Calculated properties

| compound | space group | case | functional | volume per atom [Å^3/atom] | observed |
|---|---|---|---|---|---|
| tetragonal silicon dioxide | I4/m, No. 87 | - | PET-OMat-S (machine-learned potential) | 9.7 | SiO2 (P3221): volume = 12.58 Å³/atom (298 K, diffraction) |
| stannite Cu$_2$HgGeTe$_4$ | - | - | LDA | 27.7 | - |
| hexagonal TiPtGe | P-6m2, No. 187 | - | SevenNet-l3i5 (machine-learned potential) | 16.0 | - |
| cubic In$_2$AuAg | Fm-3m, No. 225 | - | r2SCAN+SOC | 20.5 | - |
| trigonal NaHf$_2$N$_3$ | P-3m1, No. 164 | - | r2SCAN | 12.5 | - |
| Ag2Sc4BiAsSe4 | C222 | - | MS0 | 29.3 | - |
| tetragonal CoPdSn$_4$ | P4/mmm, No. 123 | - | mBEEF | 20.5 | - |
| RbCaBr3 | Pm-3m | - | PET-MAD-S 1.6 (machine-learned potential) | 36.6 | - |
| tetragonal Al$_3$P$_2$Sb | I-4m2, No. 119 | -2% isotropic strain within the (001) plane | PBEsol | 22.6 | - |
| tetragonal Cs$_2$ZnCl$_2$Br$_2$ | I4/mmm, No. 139 | - | PBEsol | 32.0 | - |
| trigonal MgZn$_3$Se$_2$Te$_2$ | P3m1, No. 156 | at 4 GPa | r2SCAN | 25.0 | - |
| hexagonal molybdenum mononitride | P6$_3$/mmc, No. 194 | - | HSE12s | 9.7 | MoN (P63mc): volume = 10.01 Å³/atom (diffraction) |
| orthorhombic SiGe | I2$_1$2$_1$2$_1$, No. 24 | - | LDA | 20.6 | - |
| Na2HgSe2 | I4/mmm | +0.8% biaxial strain in the (001) plane | PBEsol | 29.5 | - |
| rhombohedral LaAuGa$_2$ | R-3m, No. 166 | -1.5% isotropic strain within the (0001) plane | MS-PBEl | 21.7 | - |
| rhombohedral Nb$_3$WO$_6$ | R3, No. 146 | - | HSE06 | 11.1 | - |
| orthorhombic cadmium aluminate | Pnma, No. 62 | - | SevenNet-0 (machine-learned potential) | 9.7 | - |
| rhombohedral chromium silicon telluride | R-3, No. 148 | +1.6% uniaxial deformation along [1-100] | r2SCAN+D3(BJ) | 27.9 | - |
| rhombohedral PtSe | R3m, No. 160 | +2% isotropic strain within the (0001) plane | r2SCAN+SOC | 19.6 | - |
| triclinic Ag$_2$Al$_2$Se$_2$TeS | P1, No. 1 | at 2 GPa | mBEEF | 24.4 | - |
| L12 NbCo$_3$ | - | - | PBEsol | 11.5 | - |
| rhombohedral CsInO$_2$ | R-3m, No. 166 | - | LDA | 16.5 | - |
| Hf2SbAsBi2 | P4mm | - | PET-OMat-S (machine-learned potential) | 25.4 | - |
| W2HfMoS8 | P3m1 | - | r2SCAN+rVV10 | 19.0 | - |